First-principles data

Zn3(AsO4)2 (P21/c) by HSE -> volume 13.5 Å³ per atom [experimental value: volume = 13.25 Å³/atom (diffraction)]
iridium indium boride Ir$_{2}$InB$_{2}$ (No. 139), (103) face by r²SCAN -> surface energy 1.29 J/m²
strontium azide (No. 70) by r²SCAN+rVV10 -> bulk modulus 46 GPa [experimental value: bulk modulus = 26 GPa]
C$_{3}$SiV$_{4}$(10$\bar{1}$0) surface (No. 194) by r²SCAN -> surface energy 1.72 J/m²
niobium iron phosphide Nb$_{4}$FeP (No. 97), (001) face by r²SCAN -> surface energy 2.48 J/m²
W2MoMn3B4 (Amm2) by r²SCAN -> energy of the cheapest swap of two unlike atoms -0.02 eV
MgNi (Pm-3m), neutral Ni vacancy by r²SCAN with the RPA's correction -> energy of a vacancy of the most electronegative element with the RPA's correction 0.53 eV
copper mercury zinc selenide CuHg$_{8}$Zn$_{3}$Se$_{12}$ (No. 1) by r²SCAN+rVV10 -> bulk modulus 58 GPa
Ruddlesden-Popper NaO$_{4}$TiY (No. 57) by HSE -> calculated least direct gap 4.16 eV, calculated band gap with spin-orbit coupling 4.16 eV
strontium platinum phosphide SrPt$_{4}$P$_{6}$ (No. 15) by r²SCAN -> energy of formation -0.93 eV per atom
tolovkite (IrSSb) (No. 198) by HSE -> complexity factor of the holes in HSE06 5.8, hole mass in HSE06, in the lightest direction 0.45 mₑ, hole mass in HSE06, in the heaviest direction 0.45 mₑ, least vertical distance from the holes' band to the next, near its edge, in HSE06 0.19 eV, assured complexity factor of the holes in HSE06 5.8, assured density-of-states mass of the holes in HSE06 1.44 mₑ
AsCd$_{2}$Sb$_{3}$Sn$_{2}$ (No. 5), Tl at an interstitial site ($\mathrm{Tl_{i}}$) by the study of a defect (r²SCAN+rVV10, against HSE06's band edges) -> defect's formation energy in mid-gap, under the growth that favours it 1.23 eV, interstitial's formation energy in mid-gap, from its element 1.11 eV
zinc indium aluminum sulfide ZnInAlS$_{4}$ (No. 82) by HSE -> calculated least direct gap 3.33 eV
Ba7PbAl16O32 (P3) by r²SCAN0, of the electrons alone, at long wavelengths -> refractive index 1.660, birefringence 0.004
calcium copper ruthenate (No. 204) by r²SCAN -> density 6.75 g/cm³, energy above competing phases 5 meV/atom, cohesive energy 4.93 eV/atom, states at Fermi level 0.31 per eV per atom
Ag$_{8}$Ba$_{16}$LaO$_{32}$Sc$_{7}$ (No. 139) by HSE -> calculated band gap 3.14 eV
indium gallium sulfide InGaS$_{3}$ (No. 36) by optB86b-vdW -> net moment 0.00 μB per atom
petedunnite (CaZnSi2O6) (C2/c) by HSE -> calculated least direct gap 6.33 eV, density 3.81 g/cm³, energy above competing phases 33 meV/atom
europium indium oxide Eu$_{3}$InO (No. 221), (100) face, sites: 1 by RPA, on RPBE's structures -> adsorption energy of N in the RPA -1.30 eV
rhombohedral YOF (R-3m) by r²SCAN -> volume 13.1 Å³ per atom [experimental value: volume = 13.10 Å³/atom (diffraction)]
antifluorite dicalcium germanide by HSE06 with spin-orbit coupling -> excess of the least direct gap over the band gap by HSE06 with spin-orbit coupling 0.05 eV, narrowing of HSE06's band gap by spin-orbit coupling 0.04 eV
Pd$_{2}$Ga intermetallic (No. 62) by HSE -> calculated band gap 0.00 eV
Ag$_{16}$Cd$_{7}$O$_{32}$Si$_{8}$Ti (No. 1) by r²SCAN -> net moment 0.00 μB per atom
greenockite (cadmium sulfide), (10$\bar{1}$0) face by r²SCAN+rVV10 -> semilocal electron affinity 4.75 eV, semilocal ionisation energy 6.36 eV [experimental value: CdS (P63mc): electron affinity = 4.5 eV (approximate value), ionisation energy = 7.26 eV (photoemission)]